Calculated properties

monoclinic Hg2O4Pb (C2/m) by r2SCAN → magnetic moment 0.00 μB per atom
SrLaZnRuO6 (P21) by r2SCAN → bulk modulus B_0 156 GPa
hexagonal Sb4Zr5 (P63/mcm), (11-20) slab by r2SCAN → work function Φ 3.67 eV
cubic AlMg3 (Pm-3m) by r2SCAN → shear modulus 29 GPa, Young's modulus 73 GPa
orthorhombic B3W2 (Imm2) by r2SCAN → shear modulus 242 GPa, Young's modulus 587 GPa
YAlTe3 (Ama2) by r²SCAN+rVV10 → magnetic moment 0.00 μB per atom
beta-FeMoO4 (C2/m) by r²SCAN+U → V/N 13.8 Å³/atom
tetragonal BCa3N3 (P4/mmm) by AFQMC on cohesion (with the RPA's size correction) → AFQMC atomization energy per atom 4.90 eV per atom, proportion of the cohesion energy arising from correlation effects 39 %
triclinic Tl2Ni(H2P2O7)2·2H2O (P-1) by r²SCAN+U+rVV10 → V/N 11.3 Å³/atom
orthorhombic Ge2PtSm (Immm), (001) slab by r2SCAN → work function Φ 2.62 eV
orthorhombic AlMn2Rh3 (Cmmm) by r2SCAN → largest atom-resolved magnetic moment 3.87 μB, magnetization 0.00 T, absolute value of the spin polarization at E_F 0.00 %, E(lowest non-FM order) − E(FM) -35 meV per magnetic atom
chalcopyrite magnesium silicon phosphide, type: NaFeO2 by LDA → relative energy of the α-NaFeO2-type phase 150 meV atom⁻¹
rhombohedral Sr3(BO3)2 (strontium orthoborate) (R-3c) by the RPA on formation and cohesion (on r²SCAN's orbitals) → RPA atomization energy per atom 5.91 eV per atom, RPA formation energy -3.14 eV per atom
Sm4AlS2 (Cmcm) by r²SCAN+rVV10 → mass per unit volume 6.30 g/cm^3, formation energy with respect to competing phases 15 meV atom⁻¹, DOS(E_F) 0.59 per eV per atom
tetragonal MgN2Ti (I41/amd) by r2SCAN → shear modulus 173 GPa, Young's modulus 415 GPa
Mn2V3O8 (C2/m) by r2SCAN → V/N 10.7 Å³/atom
tetragonal VMoO5 (vanadyl molybdate) (P4/n) by r²SCAN+U+rVV10 → V/N 12.7 Å³/atom; vs observed: volume = 13.30 Å³/atom (diffraction)
hexagonal ErHPb (P-6m2) by r²SCAN+rVV10 (remark: 4f levels left out) → calculated bandgap 0.00 eV
tetragonal BeCoNi4 (P4/mmm) by r²SCAN+DMFT at 600 K with a fixed double counting → proportion of states on the magnetic ions at the poorer edge of the DMFT band gap, defined as 0 if the gap is absent or set by a broad band 0.00 %, mean persistent Co moment (DMFT) 0.91 μB
Cu3Au-type InZr3 by r2SCAN → V/N 22.3 Å³/atom; vs observed: volume = 22.18 Å³/atom (diffraction)
rock salt potassium chloride (Fm-3m) by r2SCAN → bulk modulus B_0 19 GPa; vs observed: bulk modulus = 19.7 GPa (4.2 K)
monoclinic CdNaO2Rb (C2/m) by r2SCAN → shear modulus 21 GPa, Young's modulus 53 GPa
La3BiO7 (Cmcm) by r2SCAN → mass per unit volume 6.96 g/cm^3, formation energy with respect to competing phases -62 meV atom⁻¹, cohesive energy E_c 6.02 eV per atom
orthorhombic Cs2P4SiZn3 (C222), (131) slab by r2SCAN → surface energy γ 0.38 J/m2
tetragonal InNaTe2 (I4/mcm) by GW (G₀W₀@r²SCAN) → calculated bandgap 1.77 eV
trigonal Be2CaP2 (P-3m1), (10-11) slab by r2SCAN → VBM depth below vacuum 3.89 eV
cubic Ni2GeO4 (nickel germanate) (Fd-3m), (310) slab by r²SCAN+U → surface energy γ 1.95 J/m2
V5S8 (C2/m) by r2SCAN → mass per unit volume 3.76 g/cm^3, formation energy with respect to competing phases -21 meV atom⁻¹, cohesive energy E_c 4.81 eV per atom; vs observed: density = 3.9 g/cm³ (single crystal, F2/m setting, measured density)
Ta2Be (I4/mcm) by r2SCAN → mass per unit volume 13.95 g/cm^3, formation energy with respect to competing phases -17 meV atom⁻¹, cohesive energy E_c 6.72 eV per atom, DOS(E_F) 0.58 per eV per atom
cubic Ga4La3Ni4 (I-43m), (110) slab by r2SCAN → work function Φ 2.58 eV
orthorhombic C2CuK2O6 (Fdd2) by a test of r²SCAN+U's magnetic order (no splitting calculated) (remark: not an altermagnet) → HSE06-calculated average altermagnetic (AM) splitting of opposite-spin bands 0.000 eV
FeRh3 (P63/mmc) by r2SCAN → V/N 13.5 Å³/atom